First-principles data

Calculations on TaNbCS2 (C2/m, No. 12) (fixed TaNbCSe2 cell) with HISS yield a near-Fermi-level density of states (DOS, window half-width ≈ 0.2 eV) of 0.231 states/eV per atom.
With r2SCAN+D3(BJ), we obtain for TePI (P3m1, No. 156) a volume of 30 A^3/atom.
Calculations on MgVI4 (P2/m, No. 10) with vdW-DF-cx yield a max. atomic spin moment ms of 2.612 μ_B.
Calculations on Rh2PtCu3 (Amm2, No. 38) (shear strain of +4.5% between the [100] and [010] directions) with DFT (PBEsol) yield a lowest zone-center optical phonon frequency (negative if imaginary) of 117.5 cm^-1.
Calculations on PdF4 (Fdd2) (+1.6% biaxial strain in the (001) plane) with r2SCAN meta-GGA yield a longest Pd–neighbour distance in the first coordination sphere of 2.032 Å and a strain perpendicular to the (001) plane of -2.185 %.
With HSE06 hybrid DFT, we obtain for GaB3Sb4 (Pmm2, No. 25) an enthalpy of formation of 0.3 eV per atom.
With rev-vdW-DF2, we obtain for ordered Mg0.25Zn0.75O (Amm2, No. 38) a volume of 13 A^3/atom.
In experiments on MnCo2Ge (Fm-3m), the band gap is 0 eV (L21 Heusler, metallic, no gap). With HISS, we obtain for L21 MnCo2Ge a calculated energy gap of 0.0 eV.
With r2SCAN meta-GGA, we obtain for MgAl2SnO6 (R3, No. 146) a lowest zone-center optical phonon frequency (negative if imaginary) of 224.0 cm^-1, a mean electronic dielectric constant ε∞ of 3.398, a long-wavelength index of refraction (isotropic average) of 1.843 and a linear birefringence (e-ray index minus o-ray index) of -0.038.
With GFN1-xTB (tight binding), we obtain for Ga4BAs5 (I-4, No. 82) (remark: without LO-TO splitting) an ω_max(Γ) of 503 cm^-1.
Calculations on Ag2SnTe3 (Imm2) with DFT (PBEsol) yield a volume of 32 A^3/atom.
With rev-vdW-DF2, we obtain for CaGeSe2 (R-3m, No. 166) a volume of 25 A^3/atom.
Calculations on Ag6InSb (P-6m2) with M06-SX yield a calculated energy gap of 0.0 eV.
Experimentally, In0.2Al0.8N (alloy, P63mc) has a band gap of 4.44 eV (film, in the basal plane, 300 K, spectroscopic ellipsometry). Calculations on ordered In0.2Al0.8N (I-4, No. 82) with r2SCAN0 yield a calculated direct gap Eg,dir of 5.197 eV.
With mBEEF, we obtain for PdNiSn4 (P4/mmm, No. 123) a near-Fermi-level density of states (DOS, window half-width ≈ 0.2 eV) of 0.383 states/eV per atom.
With r2SCAN+D3(BJ), we obtain for YCuS2 (P-421m, No. 113) an electron effective mass of 0.41 m_e.
With r2SCAN0, we obtain for SrMg2N2 (P-3m1, No. 164) a calculated direct gap Eg,dir of 4.074 eV.
Calculations on LaAu2ZnSi2 (P-3m1) with DFT (PBEsol) (remark: without LO-TO splitting) yield an ω_max(Γ) of 289 cm^-1.
Calculations on Sc3RuPt2 (P4/mmm, No. 123) with DFT (PBEsol) (remark: without LO-TO splitting) yield an ω_max(Γ) of 323 cm^-1.
Calculations on V5Pt (Cmmm) with r2SCAN meta-GGA yield a bulk modulus K of 219 GPa.
Calculations on W2Ta3 (C2/m, No. 12) with HSE06 hybrid DFT (remark: without LO-TO splitting) yield an ω_max(Γ) of 184 cm^-1.
Measurements on Cd2PbO4 (amorphous) find an electron mass of 0.3 m_e. Calculations on Cd2PbO4 (C2/m, No. 12) with WC yield an electron effective mass of 0.81 m_e.
With r2SCAN meta-GGA, we obtain for HfZrIn (P4/nmm, No. 129) (biaxially strained by -1.2% in the (110) plane) a volume of 23 A^3/atom.
Calculations on NbVF6 (I4/mmm, No. 139) (uniaxial strain ε = +0.5% along [110]) with HSE06 hybrid DFT (remark: doubtful) yield a calculated energy gap of 2.2 eV.